Simulation summary

In experiments on undoped SrSiN2 (P21/c), the band gap is 4.2 eV (powder, diffuse reflectance). GGA-PBEsol gives the v$_{\mathrm{N}}$ (q = 0) defect (3-fold site) in SrSiN$_{2}$ in P2$_{1}$/c (32-atom cell) a calculated maximum gap around the Fermi energy of 2.031 eV and a calculated energy gap between occupied and unoccupied states of 0.282 eV.

mBJ predicts that the S$_{\mathrm{N}}$ defect in germanium nitride in I-43d (1 in 16) has a calculated maximum gap around the Fermi energy of 2.371 eV and a calculated energy gap between occupied and unoccupied states of 0.000 eV.

HSE06@PBE predicts that the v$_{\mathrm{F}}$ (q = 0) defect in L-antimony(III) oxyfluoride (24-atom cell) has a calculated maximum gap around the Fermi energy of 1.508 eV, a calculated energy gap between occupied and unoccupied states of 1.484 eV, a total magnetization of the cell of 1 μ_B and a largest on-site spin moment of 0.275 μ_B.

HSE03 gives the Si$_{\mathrm{Ge}}$ defect (site 2 of 2) in ordered Hf$_{0.5}$Zr$_{0.5}$GeO$_{4}$ in I-4 (1 in 4) a calculated maximum gap around the Fermi energy of 5.676 eV and a calculated energy gap between occupied and unoccupied states of 5.676 eV.

PBE+D3(BJ) gives the v$_{\mathrm{S}}$ (q = 0) defect in ordered Cd$_{0.5}$Hg$_{0.5}$S$_{0.5}$Te$_{0.5}$ in R3m (28-atom cell) a calculated maximum gap around the Fermi energy of 0.701 eV and a calculated energy gap between occupied and unoccupied states of 0.701 eV.

mBJ gives ordered Cs$_{0.5}$Rb$_{0.5}$BC$_{7}$ in Cm a calculated maximum gap around the Fermi energy of 0.722 eV and a calculated energy gap between occupied and unoccupied states of 0.722 eV.

rSCAN predicts that InAlS$_{3}$ in R3c has a calculated maximum gap around the Fermi energy of 2.171 eV and a calculated energy gap between occupied and unoccupied states of 2.171 eV.

In the lab, In0.2Ga0.8N (alloy, P63mc) shows a band gap of 2.66 eV (film, 45 nm, band-edge photoluminescence peak). r²SCAN gives the v$_{\mathrm{N}}$ (q = 0) defect (next to 4 Ga) in ordered In$_{0.2}$Ga$_{0.8}$N in I-4 (30-atom cell) a calculated maximum gap around the Fermi energy of 2.105 eV and a calculated energy gap between occupied and unoccupied states of 0.000 eV.